Computed values

Calculations on BaIrGe3 (I4mm) with MACE-MPA-0 (machine-learned potential) yield a cell volume per atom of 22.0 Å^3/atom.
With DFT-PBEsol, we obtain for CaLaCoCu (Amm2, no. 38) a cell volume per atom of 21.6 Å^3/atom.
Calculations on Sr2AuP (Fm-3m) with PBEsol on HSE06 bands with spin–orbit coupling yield a 300 K electron mobility averaged over x, y and z of 383.6 cm²/(V s) and a directionally averaged hole mobility at room temperature of 322.7 cm²/(V s).
With DFT-r2SCAN, we obtain for In4GaAs5 (I-4, no. 82) (remark: without LO-TO splitting) a highest Γ-point phonon frequency of 241 cm⁻¹. As measured, In0.8Ga0.2As (alloy, F-43m) has a highest zone-centre phonon of 250 cm⁻¹ (far-infrared reflectivity).
With MACE-MPA-0 (machine-learned potential), we obtain for WCuAl4 (P4/mmm, no. 123) (remark: without LO-TO splitting) a highest Γ-point phonon frequency of 279 cm⁻¹.
Calculations on Ag2ZnGeTe4 (I-4, no. 82) with MACE-MPA-0 (machine-learned potential) yield a single-crystal elastic constant C44 of 17.86 GPa, a VRH Poisson's ratio of 0.344, a longitudinal sound velocity v_l (polycrystalline) of 3.071 km/s, a transverse elastic wave velocity in the polycrystal of 1.496 km/s and a Debye temperature derived from elastic moduli of 158.1 K.
With DFT-r2SCAN, we obtain for FrLi3S2 (P-3m1, no. 164) ((10-10) in-plane biaxial strain of +2%) a unit cell dimension c of 6.705 Å, a mass density of 2.476 g/cm³, a nearest-neighbor distance averaged over all atoms of 2.506 Å, a min. S–1NN distance of 2.230 Å and a d_max from S to its first coordination shell of 2.232 Å.
With HSE06+D3, we obtain for C2INO (P-1, no. 2) (at 2 GPa) (remark: without LO-TO splitting) a highest Γ-point phonon frequency of 2372 cm⁻¹.
With optB86b-vdW, we obtain for Zr3Ru (Immm, no. 71) a D(E) averaged from about 0.2 eV below to about 0.2 eV above E_F of 0.996 states/eV per atom and a ⟨v_F⟩ of 3.470 10⁵ m/s.
Calculations on Sc2AsSe (P63/mmc) with HISS yield a D(E) averaged from about 0.2 eV below to about 0.2 eV above E_F of 0.409 states/eV per atom.
Calculations on GaAl2P2As (I-4m2, no. 119) (under uniaxial strain of +4.5% in the [110] direction, other dimensions fixed) with DFT-r2SCAN yield a nearest-neighbor distance averaged over all atoms of 2.422 Å, a min. P–1NN distance of 2.411 Å and a d_max from P to its first coordination shell of 2.418 Å.
With r²SCAN+D3(BJ), we obtain for caesium hexafluoroosmate(V) (R-3m, no. 166) (shear strain of +1.2% between the [1-100] and [11-20] directions) a largest on-site spin moment of 1.669 μB, an energy difference ΔE with respect to the unstrained lattice of 0.058 meV per atom and a shearing stress (τ) of 0.136 GPa.
With DFT-PBEsol, we obtain for Y2Se2Te (P-3m1, no. 164) (constrained to the Y2S2Te lattice) a lowest optical phonon frequency at Γ (imaginary shown as negative) of 87.35 cm⁻¹.
With DFT-HSE06, we obtain for hafnium trialuminide (Pm-3m, no. 221) (at 12 GPa) a D(E) averaged from about 0.2 eV below to about 0.2 eV above E_F of 0.395 states/eV per atom and a ⟨v_F⟩ of 8.400 10⁵ m/s.
With DFT (LDA), we obtain for palladium ((111) in-plane biaxial strain of -0.75%) a D(E) averaged from about 0.2 eV below to about 0.2 eV above E_F of 2.238 states/eV per atom, a ⟨v_F⟩ of 2.933 10⁵ m/s, a Drude plasma energy ħω_p averaged over directions of 7.406 eV, a free-carrier plasma energy in the ab plane of 7.533 eV, an intraband plasma frequency ω_p (E ∥ c) of 7.146 eV and an orientation-averaged ρλ product of 4.027 10⁻¹⁶ Ω m². Experiment gives unstrained Pd (Fm-3m) a plasma energy of 6.5 eV (crystalline, Drude range up to 0.16 eV, damping 0.16 eV, optical), a plasma energy of 6.5 eV (crystalline, Drude fit) and a plasma energy of 5.67 eV (from infrared Drude fit, optical).
Calculations on YZrAu2Ge2 (P3m1, no. 156) with MACE-MPA-0 (machine-learned potential) (remark: without LO-TO splitting) yield a highest Γ-point phonon frequency of 197 cm⁻¹.
With rev-vdW-DF2, we obtain for C54 RuAl2 ((100) in-plane biaxial strain of -0.5%) (remark: without LO-TO splitting) a highest Γ-point phonon frequency of 461 cm⁻¹.
With PET-OMat-S (machine-learned potential), we obtain for CuAu2InSb2 (P-4m2) a lowest optical phonon frequency at Γ (imaginary shown as negative) of -29.10 cm⁻¹.
With DFT-PBEsol, we obtain for RbFeS2 (C2/c, no. 15) (constrained to the RbFeSe2 lattice) a highest zone-center phonon frequency of the computed cell of 375.2 cm⁻¹ and a largest on-site spin moment of 2.760 μB.
Calculations on BiSbSTeSe (Cm, no. 8) with optB86b-vdW (remark: doubtful: it includes the strain energy of another functional's geometry) yield an E_mix (ref. BiSbSTe2 and BiSbSSe2, both Cm) of -8.579 meV per atom.
Calculations on HgZn7S6Te2 (P3m1, no. 156) ((0001) in-plane biaxial strain of +3%) with TPSSh yield a calculated minimum direct energy gap of 0.954 eV.
With DFT-HSE06, we obtain for CaMg2Sb2 (P-3m1, no. 164) a calculated E_gap of 1.35 eV.
With DFT-r2SCAN, we obtain for Ti2Au2CuZnAl2 (P-4m2) a formation energy of -0.34 eV per atom.
Calculations on MgCd4Se2Te3 (R3m, no. 160) with GW (G0W0@r²SCAN) yield a calculated minimum direct energy gap of 1.334 eV.
With DFT-HSE06, we obtain for CrB-type nickel monoboride (-3% [010] uniaxial strain) (remark: without LO-TO splitting) a highest Γ-point phonon frequency of 813 cm⁻¹.
With SCAN, we obtain for MgVAsO2F8 (Cm, no. 8) (remark: doubtful: it includes the strain energy of another functional's geometry) a formation energy of -2.66 eV per atom.
With DFT-PBEsol, we obtain for Li6AsO5I (F-43m, no. 216) a m_e* of 0.52 mₑ.
With SevenNet-0 (machine-learned potential), we obtain for HfAlC2 (P4/mmm, no. 123) (remark: without LO-TO splitting) a highest Γ-point phonon frequency of 802 cm⁻¹.
Calculations on InHgBi2Sb2 (Pm, no. 6) with DFT-HSE06 yield a Debye temperature derived from elastic moduli of 122.2 K.
Calculations on YZr3 (P-6m2, no. 187) with DFT-HSE06 yield a K_0 of 77 GPa.
With rVV10, we obtain for α-oxygen (C2/m, no. 12) a mass density of 1.573 g/cm³ and an angle between the a and c axes of the conventional cell of 113.0 °. Experiment gives O (C2/m) a density of 1538 kg/m³ (α).
Calculations on CaAgAs (P63mc) with DFT-HSE06 yield a calculated minimum direct energy gap of 0.507 eV.